DFT results

ordered In₀.₂₅Ga₀.₂₅Al₀.₅N (No. 8) by PBEsol -> volume per atom 11.9 Å³ per atom
Li2ZrSeO6 (R3) by PBEsol (remark: doubtful: two programs disagree under PBEsol) -> formation energy per atom -1.95 eV per atom
In2GaAsSb2 (P3m1), -1% uniaxial strain along [1-100] by PBE -> lowest zone-center optical phonon frequency (negative if imaginary) 33.58 cm^-1
ordered PdNiGe₀.₅Si₁.₅ (No. 6) by PBE (remark: doubtful: it includes the strain energy of another functional's geometry) -> formation energy per atom -0.44 eV per atom
Sc3Y2N5 (I4/mmm) by PET-OMAD-S (machine-learned potential) -> formation energy per atom -1.96 eV per atom
PdNiSi₂ (No. 11) by LDA -> volume per atom 13.0 Å³ per atom
In4TeSeS2 (Pm), -0.75% biaxial strain in the (001) plane by MACE-MPA-0 (machine-learned potential) (remark: doubtful: it relaxed to a cell whose proportions differ from the given one's by over 8%) -> volume per atom 28.5 Å³ per atom
lanarkite (Pb₂SO₅), (001) biaxial strain, ε = -1% by PW91 -> E(ε) − E(0) 1.098 meV/atom, half-trace of the in-plane stress tensor (compression negative) -0.862 GPa
SrAl₂SnO₆ (No. 121) by PBE -> hole effective mass (harmonic mean over directions) 1.207 mₑ
ordered W₀.₅Mo₀.₅ (No. 65), (010) biaxial strain, ε = +2% by PBE (remark: without LO-TO splitting) -> highest optical phonon frequency at Γ 229 cm^-1
hexagonal NiSe (P63/mmc) by PBEsol -> volume per atom 14.7 Å³ per atom; vs experimental value: volume 15.55 Å³/atom (diffraction)
ZrCo6Ge6 (P6/mmm), +2.25% shear strain between [0001] and [1-100] by PW91 -> N(E) within ~0.4 eV of EF 0.758 states/eV per atom
wolframite indium tantalate (No. 13) by PBEsol -> length of lattice vector a 4.840 Å, lattice constant b 5.808 Å, c 5.169 Å, density ρ 8.223 g cm⁻³, mean distance to the closest neighbouring atom 1.967 Å, β angle of the conventional unit cell 91.27 degrees; vs experimental value: a = 4.826, b = 5.775, c = 5.155 Å (wolframite, powder XRD, on the paper's own axes)
TaMo₂ (No. 139) by PET-OMat-S (machine-learned potential) -> volume per atom 16.5 Å³ per atom
ordered Sn₀.₅Ge₀.₁₂₅Si₀.₃₇₅ (No. 25), +2.4% (010) biaxial strain, out-of-plane dimension fixed by GFN1-xTB (tight binding) -> E(ε) − E(0) 13.84 meV/atom, half-trace of the in-plane stress tensor (compression negative) 3.173 GPa
ilmenite-type ZnTiO3 (R-3) by PBEsol -> volume per atom 10.3 Å³ per atom
In3Al (P4/mmm) by r²SCAN -> N(E) within ~0.2 eV of EF 0.467 states/eV per atom, Fermi velocity averaged over the Fermi surface 10.33 10⁵ m/s
Sn3CGe2 (I-4m2) by vdW-DF-cx -> N(E) within ~0.2 eV of EF 0.159 states/eV per atom
Sn₂SbPCl₂, nanosheet, with the lattice vectors of Sn₂AsPCl₂ by r²SCAN -> hole effective mass (harmonic mean over directions) 0.166 mₑ
PdNiSn₂ (No. 31) by PBEsol -> length of lattice vector a 3.860 Å, lattice constant b 6.033 Å, c 6.080 Å, density ρ 9.442 g cm⁻³, mean distance to the closest neighbouring atom 2.587 Å
palladium(II) selenide (No. 194) by WC -> N(E) within ~0.2 eV of EF 0.467 states/eV per atom, Fermi velocity averaged over the Fermi surface 4.892 10⁵ m/s
MoSeTe (No. 187) by PBE+D3(BJ) (remark: doubtful) -> static dielectric constant 18.1
zinc tin nitride (No. 29) by r²SCAN -> total energy with respect to the Pna21-ordered phase 79.24 meV/atom
CaGa₂ (No. 141) by LDA -> volume per atom 21.2 Å³ per atom
scandium aluminate (No. 155), at 4 GPa by PBEsol -> length of lattice vector a 5.042 Å, c 13.46 Å, density ρ 4.032 g cm⁻³, mean distance to the closest neighbouring atom 1.943 Å, shortest Al–neighbor distance in the first coordination shell 1.898 Å, largest Al–ligand distance in the first coordination shell 1.981 Å; vs experimental value: ScAlO3 (perovskite, Pnma) at ambient pressure: density 4.28 g/cm³
SrPd2BiP (I4mm) by PBEsol -> formation energy per atom -0.68 eV per atom
Cu2InGaO4 (P-3m1), +0.5% uniaxial strain along [0001] by PBEsol -> E(ε) − E(0) 0.319 meV/atom, σ_uniaxial (tensile > 0) 1.631 GPa
ordered ZnS₀.₅Te₀.₅ (No. 156) by PET-OMAD-S (machine-learned potential) -> volume per atom 23.5 Å³ per atom
NiZnGa2 (P-3m1), at 6 GPa by PET-MAD-S 1.6 (machine-learned potential) -> lowest zone-center optical phonon frequency (negative if imaginary) 132.4 cm^-1
ordered Ga₁.₅Al₀.₅O₃ (No. 8), uniaxial [010] strain of +2%, laterally clamped by LDA -> me* 0.27 mₑ
FeCoPd₂ (No. 47) by SevenNet-0 (machine-learned potential) (remark: without LO-TO splitting) -> highest optical phonon frequency at Γ 191 cm^-1
RbLiClBr (R3m) by B3LYP -> calculated Eg 5.99 eV